Calculated properties

According to rev-vdW-DF2, tetragonal PbHfO2S (P4/mmm, no. 123) has a theoretical smallest direct gap of 1.539 eV.

At the PBE+D3(BJ) level, HfOS (P-4m2) shows a cell volume per atom of 19.2 Å3/atom.

At the DFT (PBE) level, tetragonal strontium copper tungstate (I4/m, no. 87) shows a lattice constant a of 5.447 angstrom, a lattice parameter c of 8.666 angstrom, a D_calc of 6.700 g/cm³ and a mean NN distance of 2.087 angstrom. Experiment gives it a = 5.429, c = 8.415 Å (diffraction).

At the DFT (PBEsol) level, orthorhombic SrZnOTe (Cmcm, no. 63) shows a D_calc of 5.159 g/cm³, a mean NN distance of 2.156 angstrom, a lattice constant a of 4.057 angstrom, a lattice parameter b of 18.98 angstrom, a lattice parameter c of 4.958 angstrom and a d_avg (Zn site to first-shell neighbours) of 1.823 angstrom.

At the DFT (PBEsol) level, AgCuGa2Se4 (I-4) (at 1.5 GPa) shows a lattice constant a of 5.699 angstrom, a lattice parameter c of 11.12 angstrom, a D_calc of 5.763 g/cm³, a mean NN distance of 2.417 angstrom, a shortest Ag–neighbor distance in the first coordination shell of 2.558 angstrom and a distance from silver to the furthest atom in its first coordination sphere of 2.558 angstrom.

At the SevenNet-l3i5 (machine-learned potential) level, trigonal zirconium molybdenum tungsten nitride (Zr3Mo2WN6) (P3m1, no. 156) shows a G_H of 98.18 GPa, an E_VRH of 263.5 GPa, an elastic stiffness coefficient c11 of 373.3 GPa, an elastic stiffness coefficient c12 of 207.5 GPa, an elastic stiffness coefficient c13 of 204.4 GPa and an elastic stiffness coefficient c33 of 559.0 GPa.

At the PBE+U level, monoclinic PbCoAsO5 (C2/m, no. 12) shows a total magnetic moment per atom of 0.00 μB per atom.

According to PW91, Sr3CaSe4 (Cmmm) (-0.8% biaxial strain in the (001) plane) has a theoretical electronic band gap of 2.40 eV.

At the PET-OMat-S (machine-learned potential) level, cubic vanadium tin antimonide (V6SnSb) (Pm-3, no. 200) (+1% (110) biaxial strain) shows a cell volume per atom of 15.3 Å3/atom.

At the rev-vdW-DF2 level, AuO2 (Cmcm) (-1.5% biaxial strain in the (001) plane) shows a theoretical electronic band gap of 0.00 eV.

According to MEAM (force field), hcp copper (-1.6% (0001) biaxial strain) has an E_strain of 5.912 meV atom⁻¹ and a mean in-plane stress σ_∥ (positive = tensile) of -5.278 GPa.

At the DFT (PBE) level, orthorhombic ordered Ga0.5Al0.5Sb (Pmn2_1, no. 31) shows a lowest optical phonon frequency at Γ (imaginary shown as negative) of 52.39 1/cm.

At the PBE+D3(BJ) level, trigonal ordered NbMoS0.5Se3.5 (P3m1, no. 156) (+0.8% uniaxial deformation along [1-100]) shows a density of states within about 0.4 eV of the Fermi energy of 0.384 states/eV per atom, an E_strain of 0.551 meV atom⁻¹ and a uniaxial normal stress (compression negative) of 1.210 GPa.

At the PET-MAD-S 1.6 (machine-learned potential) level, rhombohedral copper zirconium tungsten oxide (Cu2ZrWO6) (R-3, no. 148) shows a cell volume per atom of 11.2 Å3/atom.

At the DFT (PBEsol) level, orthorhombic indium gallium aluminum phosphide (InGaAlP3) (C222_1, no. 20) shows an incompressibility of 79 GPa.

At the DFT (PBE) level, rhombohedral indium aluminum oxide (InAlO3) (R32, no. 155) shows a m_e* of 0.27 m_e.

At the PBE0@PBE level, wurtzite CdS (P63mc) (+1% uniaxial strain along [11-20]) shows a theoretical electronic band gap of 2.83 eV. Measurements on unstrained CdS (P63mc) find a band gap of 2.58 eV (at 1.3 K).

At the PET-OMat-S (machine-learned potential) level, rhombohedral lead tin sulfide (PbSnS2) (R-3m, no. 166) (+1.5% (11-20) biaxial strain) shows a cell volume per atom of 26.5 Å3/atom.

According to GLLB-SC, cubic strontium hafnate (Pm-3m, no. 221) (remark: doubtful) has a direction-averaged hole mass m_h (harmonic mean) of 1.424 m_e.

At the DFT (PBEsol) level, a free-standing 2D crystal of hafnium disulfide shows an electron affinity χ of 5.20 eV.

At the PET-MAD-S 1.6 (machine-learned potential) level, rhombohedral lithium niobium bismuth oxide (Li2NbBiO6) (R-3, no. 148) (-1% (11-20) biaxial strain) shows a cell volume per atom of 11.0 Å3/atom.

At the DFT (r2SCAN) level, orthorhombic ordered Mg0.5Cd0.5S0.75Se0.25 (Cmmm, no. 65) (-1% (010) biaxial strain) shows a theoretical electronic band gap of 0.51 eV.

According to PET-MAD-S 1.6 (machine-learned potential), orthorhombic PbSi3C4 (Amm2, no. 38) (remark: without LO-TO splitting) has a highest optical phonon frequency at Γ of 862 1/cm.

At the optB88-vdW level, monoclinic titanium molybdenum nitride (TiMo3N4) (P2/m, no. 10) (+0.8% (001) biaxial strain) shows a density of states within about 0.2 eV of the Fermi energy of 0.440 states/eV per atom.